Calculated properties

At the DFT (r2SCAN) level, Sr2FeIrO6 in C2/m shows a formation energy of -2.04 eV/atom.

According to DFT (r2SCAN), IrCu3H6 in P-31c has a formation energy of 0.12 eV/atom.

According to r2SCAN+rVV10, Tl2HgSnSe4 in C222 has a formation energy of -0.41 eV/atom.

At the r2SCAN+rVV10 level, MgMoTeO6 (magnesium telluromolybdate) in P2_12_12 shows a formation energy of -2.05 eV/atom.

According to DFT (r2SCAN), NbNiGa in F-43m has a formation energy of -0.44 eV/atom.

At the r2SCAN+rVV10 level, YCuTi2S6 in R-3 shows a formation energy of -1.50 eV/atom.

According to DFT-PBE, YTiGe in I4/mmm has a formation energy of -0.69 eV/atom.

At the DFT (r2SCAN) level, shandite-type Ni3Sn2S2 shows a formation energy of -0.39 eV/atom.

At the r2SCAN+U level, Li4Co5O9 in C2/m shows a formation energy of -1.59 eV/atom.

At the DFT (r2SCAN) level, KCuSe2 in Pmmm shows a formation energy of -0.67 eV/atom.

According to DFT (r2SCAN), Cs3Au3Sb2 in R-3m has a formation energy of -0.58 eV/atom.

At the DFT-PBE level, ZrSi4C5 in R3m shows a formation energy of -0.11 eV/atom.

According to r2SCAN+rVV10, Cs2PdI4Cl in Amm2 has a formation energy of -1.13 eV/atom.

According to DFT (r2SCAN), RuVO4 in Cm has a formation energy of -1.91 eV/atom.

According to DFT (r2SCAN), KCH3 in P6_3mc has a formation energy of -0.17 eV/atom.

At the r2SCAN+rVV10 level, TlHg2GaTe4 in I-42m shows a formation energy of -0.21 eV/atom.

According to DFT (r2SCAN), Li2CoRhS4 in C2/c has a formation energy of -0.93 eV/atom.

According to hybrid DFT (HSE06), Ca2ZnWO6 in R3 has a formation energy of -2.49 eV/atom.

According to vdW-DF3-opt2, LaSbSe in Pnma has a formation energy of -1.44 eV/atom.

According to r2SCAN+rVV10, Cr3TeBr4Cl3 in P3m1 has a formation energy of -1.16 eV/atom.

Measurements on YOF (R-3m) find a formation enthalpy of -1235 kJ/mol (powder, 298 K, oxide melt drop solution calorimetry). According to r2SCAN0, tetragonal yttrium oxyfluoride has a formation energy of -4.28 eV/atom.

According to DFT-PBE, KCuMnSe2 in Cccm has a formation energy of -0.69 eV/atom.

At the DFT (r2SCAN) level, Ca8N5 in F-43m shows a formation energy of -0.90 eV/atom.

According to DFT (r2SCAN), AuVS2 in R3m has a formation energy of -0.81 eV/atom.